Computed values

Within r2SCAN+rVV10, Rb2PrCl5 in Pnma is found to have a formation energy of -2.58 eV/atom.
Within r²SCAN, Ba2RuO5 in I4mm is found to have a formation energy of -2.06 eV/atom.
orthorhombic SiAs2 was studied in r2SCAN+rVV10, where its formation energy equals -0.10 eV/atom. Experimentally, it has a formation enthalpy of -11.1 kJ/mol (298 K, direct synthesis drop calorimetry).
Within r²SCAN, BiRuO4 in Cmcm is found to have a formation energy of -1.18 eV/atom.
Sc5Se4S in I4/m was studied in r²SCAN, where its formation energy equals -1.87 eV/atom.
Within r²SCAN, CaBiO3 in R3 is found to have a formation energy of -2.00 eV/atom.
ilmenite-type TlSbO3 was studied in r2SCAN+rVV10, where its formation energy equals -1.43 eV/atom.
Within r2SCAN+rVV10, LaAgTeS in R-3m is found to have a formation energy of -1.48 eV/atom.
Sr2SmNbO6 in P21/c was studied in r²SCAN, where its formation energy equals -3.33 eV/atom.
TeS2O8 in C2/m was studied in r2SCAN+rVV10, where its formation energy equals -1.14 eV/atom.
TlAgI2 in I4/mcm was studied in r2SCAN+rVV10, where its formation energy equals -0.51 eV/atom.
Within r²SCAN, Cu3VTe3S in R3m is found to have a formation energy of -0.41 eV/atom.
Within r²SCAN, La3CrN5 in I4/mcm is found to have a formation energy of -1.40 eV/atom.
pyrite PtP2 was studied in r²SCAN, where its formation energy equals -0.79 eV/atom.
TiGe2O6 in C2/c was studied in r²SCAN, where its formation energy equals -2.27 eV/atom.
Within r2SCAN+U+rVV10, Bi3Mn4O12(NO3) in P312 is found to have a formation energy of -1.53 eV/atom.
Within r2SCAN+U, TmCrO4 in I4122 is found to have a formation energy of -2.83 eV/atom.
Within r2SCAN+rVV10, Mn(SCN)2 in C2/m is found to have a formation energy of -0.09 eV/atom.
Within r2SCAN+U, VMoO5 in Cm is found to have a formation energy of -2.10 eV/atom.
Within r²SCAN, Rb3KRe2O9 in P63/mmc is found to have a formation energy of -2.01 eV/atom.
BiU2N2 in I4/mmm was studied in r²SCAN, where its formation energy equals -1.41 eV/atom.
Within r2SCAN+rVV10, TaSe3 in P21/m is found to have a formation energy of -0.75 eV/atom.
Sb2Se2S in R3m was studied in r2SCAN+rVV10, where its formation energy equals -0.25 eV/atom.
Within r2SCAN+U, Ba4Mn3ZrO12 in R-3m is found to have a formation energy of -2.85 eV/atom.
9R-BaSiO3 was studied in r²SCAN, where its formation energy equals -2.99 eV/atom. As measured, BaSiO3 (P212121) has a formation enthalpy of -1618 kJ/mol (298 K).
Within r2SCAN+U, CdV3O7 in Pnma is found to have a formation energy of -2.29 eV/atom.
YCu2O4 in I41/a was studied in r²SCAN, where its formation energy equals -1.91 eV/atom.
Within r2SCAN+U, CuCr4O12 in C2 is found to have a formation energy of -1.49 eV/atom.
Within r²SCAN, Ag2Ga2Se3S in C2 is found to have a formation energy of -0.56 eV/atom.
Ge4Te3Se in P2/c was studied in r2SCAN+rVV10, where its formation energy equals -0.05 eV/atom.
Pb3Zn3WO6(PO4)2 in P321 was studied in r²SCAN, where its formation energy equals -2.02 eV/atom.
Within r²SCAN, Ag6SbAsS6 in R3 is found to have a formation energy of -0.19 eV/atom.